With GGA-PBE, we obtain for a (110)-oriented surface of rock salt silver(I) chloride (space group Fm-3m) (11.9-Å-thick slab) an ionization energy of 5.7 eV. When AgCl (Fm-3m) is measured, the ionisation energy is 7.55 eV (UPS).
With GGA-PBEsol, we obtain for the (010) surface of Ga4P2AsSb (space group Cm) (6.0 Å film) an ionization energy of 5.1 eV.
With GGA-PBE, we obtain for the (100) surface of SiGeO4 (space group P-421m) (8.7 Å film) an ionization energy of 8.4 eV.
With PBE+D3(BJ), we obtain for a (100)-oriented surface of bismuth oxyselenide (Bi2O2Se) (space group I4/mmm) (3.9-Å-thick slab) an ionization energy of 4.9 eV. Measurements on Bi2O2Se (I4/mmm) find an ionisation energy of 5.1 eV (n-type, valence band level).
Calculations on a free-standing 2D crystal of SnPtSe4 (space group C2/m) (1 layer thick) with PBE+D3(BJ) yield an ionization energy of 5.4 eV.
With LDA, we obtain for a sheet of Ge2SeTe (space group P21/m) (2 layers) (remark: doubtful: the cells may differ in a second way, such as a distortion that only some of them made, so their differences needn't come from the stated change) an ionization energy of 4.4 eV.
Calculations on a (10-10)-oriented surface of wurtzite zinc(II) oxide (space group P6_3mc) (8.4-Å-thick slab) with PBEsol+D3(BJ) yield an ionization energy of 5.8 eV. Experimentally, it has an ionisation energy of 8 eV ((10-10) face).
Calculations on the (110) surface of zinc-blende MgSe (space group F-43m) (8.4 Å film) with HSE06@PBE yield an ionization energy of 6.9 eV.
With GGA-PBEsol, we obtain for a (10-10)-oriented surface of WZ aluminum arsenide (13.9-Å-thick slab) an ionization energy of 5.4 eV. Experimentally, AlAs (F-43m) has an ionisation energy of 6 eV.
Calculations on a (001)-oriented surface of hafnium titanate (HfTiO4) (space group P2/c) (10.1-Å-thick slab) with r²SCAN yield an ionization energy of 6.3 eV.
Calculations on a (111)-oriented surface of antifluorite magnesium stannide (15.7-Å-thick slab) with GGA-PBE yield an ionization energy of 3.3 eV.
Calculations on a (111)-oriented surface of diamond cubic silicon (H-terminated 9.5 Å slab) with RPBE yield an ionization energy of 4.8 eV.
Calculations on a (010)-oriented surface of La2YLuO6 (space group Cm) (7.6-Å-thick slab) with GGA-PBE yield an ionization energy of 4.2 eV.
Calculations on a (11-20)-oriented surface of Cd2SeTe (space group P3m1) (8.9-Å-thick slab) with GGA-PBEsol yield an ionization energy of 5.6 eV.
Calculations on a (001)-oriented surface of rock salt lead(II) selenide (space group Fm-3m) (12.2-Å-thick slab) with PW91 yield an ionization energy of 4.4 eV.
With r²SCAN, we obtain for a (100)-oriented surface of Ba2PdO3 (space group Immm) (3.9-Å-thick slab) an ionization energy of 1.7 eV.
With r²SCAN, we obtain for the (11-20) surface of w-BN (space group P63mc) (5.1 Å film) an ionization energy of 6.8 eV.
With LDA, we obtain for a (10-10)-oriented surface of 2H-silicon carbide (H-terminated 10.7 Å slab) an ionization energy of 5.1 eV.
Calculations on a (11-20)-oriented surface of Ga4AlN3P2 (space group R3m) (3.4-Å-thick slab) with LDA yield an ionization energy of 5.9 eV.
Calculations on a (11-20)-oriented surface of CdHgTe2 (space group P3m1) (6.9-Å-thick slab) with GGA-PBEsol yield an ionization energy of 5.3 eV.
Calculations on a sheet of H5As3O10 (space group P-1) (1 layer) with r²SCAN+D4 yield an ionization energy of 8.2 eV.
Calculations on a free-standing 2D crystal of bismuth(III) telluride (Bi2Te3) (space group R-3m) (layer count 2) with optB88-vdW yield an ionization energy of 5.2 eV. Experimentally, Bi2Te3 (R-3m) has an ionisation energy of 5.3 eV (photoemission threshold).
With GGA-PBEsol, we obtain for the (10-10) surface of LuF3 (space group P-3m1) (13.4 Å film) an ionization energy of 8.8 eV.
Calculations on a (001)-oriented surface of KO4I (space group I4_1/a) (6.5-Å-thick slab) with PBE0@PBE yield an ionization energy of 9.5 eV.
With GGA-PBE, we obtain for the (11-20) surface of PbHCl (space group P63/mmc) (3.9 Å film) an ionization energy of 4.9 eV.
Calculations on P on the N site in a sheet of zirconium nitride bromide (ZrNBr) (1/8 substitution) with GGA-PBE (remark: doubtful) yield an ionization energy of 6.0 eV.
With r²SCAN+D3(BJ), we obtain for the (11-20) surface of GaAlN2 (space group P3m1) (9.5 Å film) an ionization energy of 6.1 eV.
Calculations on the (11-20) surface of Ti2Pt2GeSi (space group R3m) (4.2 Å film) with r²SCANh (remark: doubtful: the step to a band edge, which was taken from another method's bands, may not hold here) yield an ionization energy of 4.4 eV.
Calculations on a (11-20)-oriented surface of HgZnS2 (space group P3m1) (6.0-Å-thick slab) with GGA-PBE yield an ionization energy of 6.0 eV.
With HSE06+D3(BJ)-ATM, we obtain for a (100)-oriented surface of lanthanum silver oxysulfide (LaAgOS) (space group P4/nmm) (16.4-Å-thick slab) an ionization energy of 4.5 eV.
Calculations on a (11-20)-oriented surface of rhombohedral LN (space group R3c) (10.4-Å-thick slab) with GGA-PBEsol yield an ionization energy of 6.7 eV.
With LDA, we obtain for a free-standing 2D crystal of TlGaSSe (remark: doubtful) an ionization energy of 5.4 eV.